Experimentally, K2UO4 (I4/mmm) has a formation enthalpy of -451.39 kcal/mol (298 K, solution-reaction calorimetry). At the r2SCAN+D3(BJ)-ATM level, K$_{2}$UO$_{4}$ in I4/mmm shows a formation enthalpy of -2.87 eV atom⁻¹.

Measurements on Mg2C3 (Pnnm) find a formation enthalpy of 79.5 kJ/mol, or 0.165 eV/atom (298 K). At the LDA level, α-Mg$_{2}$C$_{3}$ (remark: doubtful: it includes the strain energy of another functional's geometry) shows a formation enthalpy of 0.18 eV atom⁻¹.

According to optB88-vdW, YPd$_{4}$Ga$_{8}$ in I4/mmm (remark: doubtful: it includes the strain energy of another functional's geometry) has a formation enthalpy of -0.48 eV atom⁻¹.

According to r2SCAN, Sc6Sb2P in P-62m has a formation enthalpy of -1.00 eV atom⁻¹.

According to BLYP, Ti4MoWP4 in P4/m has a formation enthalpy of -0.74 eV atom⁻¹.

At the LDA level, Sc$_{6}$AlGaO in F$\bar{4}$3m shows a formation enthalpy of -1.09 eV atom⁻¹.

At the PET-OMAD-S (machine-learned potential) level, Ba$_{3}$SnN in P6$_{3}$/mmc shows a formation enthalpy of -0.59 eV atom⁻¹.

At the PET-OMAD-S (machine-learned potential) level, BaMg$_{2}$Sn$_{2}$ in P4/nmm shows a formation enthalpy of -0.52 eV atom⁻¹.

At the MACE-MPA-0 (machine-learned potential) level, Ni$_{2}$Cu$_{3}$AlIn$_{4}$ in Cm shows a formation enthalpy of -0.12 eV atom⁻¹.

According to PET-OMat-S+D3(BJ) (machine-learned potential), VSeSN3Cl2 in P-1 has a formation enthalpy of -0.30 eV atom⁻¹.

According to r2SCAN, Ta$_{4}$V$_{5}$WC$_{5}$ in P3m1 has a formation enthalpy of -0.56 eV atom⁻¹.

In the lab, Ca2Nb2O7 (P21) shows a formation enthalpy of -3346 kJ/mol (298.15 K). At the r2SCAN level, Ca2Nb2O7 in C2/m shows a formation enthalpy of -3.17 eV atom⁻¹.

According to MACE-MPA-0 (machine-learned potential), Pd3Si4 in C2/m has a formation enthalpy of -0.31 eV atom⁻¹.

At the PBEsol level, YVN2 in P63/mmc shows a formation enthalpy of -1.37 eV atom⁻¹.

According to r2SCAN, Cd3Zn2Se5 in Cm has a formation enthalpy of -0.78 eV atom⁻¹.

At the MACE-MPA-0 (machine-learned potential) level, Ca$_{2}$IrGaO$_{6}$ in C2/m shows a formation enthalpy of -2.07 eV atom⁻¹.